First-principles data

Task: estimate the DFT (PBEsol) result for InGa2AlO6 (space group Cm).
Answer: volume 11 Å³ per atom

Task: estimate the PBE+D4 result for rutile-type silicon(IV) oxide (remark: doubtful: it includes the strain energy of another functional's geometry).
Answer: formation energy -2.7 eV per atom
In experiments on SiO2 (P42/mnm), the formation enthalpy is -874.4 kJ/mol (stishovite, 298 K).

Q: What does WC give for Ag_Mg in MgZnO2 (space group P-4m2) (1 of 8 replaced)?
A: The net spin moment of the cell is 1 μB and the largest spin moment on one atom is 0.308 μB.

Task: estimate the DFT (LDA) result for the (100) surface of ZrPtSi2 (space group Pmn21) (6.1 Å film).
Answer: density of states within about 0.2 eV of the Fermi level 0.507 states/eV per atom

Task: estimate the DFT (PBEsol) result for a neutral O vacancy in rutile SnO2 (space group P42/mnm) (24-atom cell).
Answer: theoretical widest gap near the Fermi level 1.059 eV and theoretical gap between filled and empty levels 1.059 eV
In the lab, SnO2 (P42/mnm) shows a band gap of 3.6 eV (n-type).

Task: estimate the DFT (PBEsol) result for neutral v_As in In2NAs (space group R3m) (52-atom simulation cell).
Answer: mean outward shift of the defect site's first shell of neighbours -0.205 Å and largest shift of a host atom 0.482 Å

Task: estimate the DFT (PBEsol) result for RuPdGe2 (100) (space group P21) (9.8 Å thin film) (remark: doubtful: it includes the strain energy of another functional's geometry).
Answer: surface energy 1.2 J/m²

Task: estimate the DFT (PBEsol) result for a neutral H interstitial in spinel CdIn2O4 (space group Fd-3m) (28-atom cell, from the pure elements) (remark: doubtful).
Answer: formation energy 0.5 eV

Q: What does DFT (PBE) give for the (11-20) surface of ZrTiC2 (space group R-3m) (9.6 Å film)?
A: The density of states within about 0.2 eV of the Fermi level is 0.366 states/eV per atom.

Task: estimate the DFT (PBE) result for the (110) surface of PtPd (space group I41/amd) (8.4 Å film).
Answer: surface energy 1.8 J/m²

Task: estimate the DFT (PBE) result for hcp scandium (10-10) (14.4 Å thin film).
Answer: surface energy 1.2 J/m²

Task: estimate the DFT (LDA) result for Ge_Al (next to 1 Cu and 3 Ru) in RuCuAl4 (space group R-3m) (1 of 16 replaced).
Answer: lattice constant a 4.002 Å, lattice constant c 20.45 Å, mean distance from the doped site to its 4 nearest neighbours 2.407 Å and change in volume per atom -0.726 %

Task: estimate the DFT (PBEsol) result for Se_Te (3-fold site) in sylvanite AuAgTe4 (1 of 16 replaced).
Answer: substitution energy 0.0 eV

Q: What does PET-OMat-S (machine-learned potential) give for IrPd2NiGe2 (space group P-4m2)?
A: The volume is 15 Å³ per atom.

Task: estimate the PBE+D3(BJ) result for TaSSe (space group P63mc).
Answer: volume 20 Å³ per atom

Q: What does HSE06@PBE give for the (11-20) surface of PbSnSeTe (space group R3m) (4.4 Å film)?
A: The theoretical smallest direct gap is 1.610 eV.

Q: What does DFT (PBEsol) give for In3NAs2 (11-20) (space group P3m1) (4.0 Å thin film)?
A: The surface energy is 0.3 J/m².

Q: What does DFT (LDA) give for TaWMo2 (010) (space group Cmm2) (4.6 Å thin film)?
A: The density of states within about 0.2 eV of the Fermi level is 0.994 states/eV per atom.

Q: What does DFT (PBE) give for Ag3AuIn4N4I4 (space group C2)?
A: The theoretical band gap is 0.0 eV.

Q: What does PBEsol+D3(BJ) give for a two-dimensional structure of Bi3SbTe6 (space group Pm) (2 layers thick)?
A: The electron affinity is 4.5 eV.

Q: What does GFN1-xTB (tight binding) give for CdGa2O4 (space group R3m)?
A: The shear modulus (Hill average) is 11.24 GPa, the Young's modulus (Hill average) is 31.41 GPa, the elastic constant C11 is 111.8 GPa, the elastic constant C12 is 75.61 GPa, the elastic constant C13 is 26.30 GPa and the elastic constant C33 is 48.94 GPa.

Task: estimate the DFT (PBE) result for Pb6S5Se (space group C2/m) (remark: doubtful: the gap is so narrow that the bands may be inverted).
Answer: mean electron effective mass 0.14 electron masses

Q: What does DFT (r2SCAN) give for O_N in KCNS (space group Pbcm) (1 of 8 replaced)?
A: The substitution energy is -0.7 eV.

Q: What does HSE06@PBE give for a two-dimensional structure of gallium monoselenide?
A: The electron affinity is 3.4 eV.

Q: What does DFT (PBEsol) give for the (001) surface of Fe2As (space group P4/nmm) (17.3 Å film)?
A: The theoretical band gap is 0.0 eV.
Experimentally, bulk Fe2As (P4/nmm) has a band gap of 0 eV (metallic, no gap).

Task: estimate the DFT (r2SCAN) result for Mn_Mg in CaMg4Y (space group F-43m) (1 of 16 replaced).
Answer: density of states within about 0.4 eV of the Fermi level 0.721 states/eV per atom, spin polarisation near the Fermi level -5.56 % and largest spin moment on one atom 4.380 μB

Task: estimate the PBEsol+D3(BJ) result for copper monoxide (space group P42/mmc).
Answer: density of states within about 0.4 eV of the Fermi level 0.548 states/eV per atom

Task: estimate the MS2 result for a two-dimensional structure of 1T-hafnium(IV) sulfide (1-layer slab) (remark: doubtful: it includes the strain energy of another functional's geometry).
Answer: formation energy -1.7 eV per atom

Task: estimate the DFT (LDA) result for 4H(b)-tantalum(IV) selenide.
Answer: density of states within about 0.4 eV of the Fermi level 0.542 states/eV per atom

Task: estimate the HSE06@PBE result for Al4P3As (space group R3m).
Answer: theoretical band gap 2.0 eV

Task: estimate the PET-OMat-S (machine-learned potential) result for Ag2P2TeS5 (space group Cm).
Answer: shear modulus (Hill average) 7.78 GPa, Young's modulus (Hill average) 18.81 GPa, highest zone-centre vibration of the computed cell 573.3 cm⁻¹, Poisson's ratio (Hill average) 0.209, longitudinal speed of sound in a polycrystal 2.354 km/s and transverse speed of sound in a polycrystal 1.427 km/s

Task: estimate the DFT (r2SCAN) result for neutral v_Mo (site 2 of 2) in WMo3N4 (space group P-3m1) (relative to the pure elements, supercell of 32 atoms).
Answer: formation energy -0.1 eV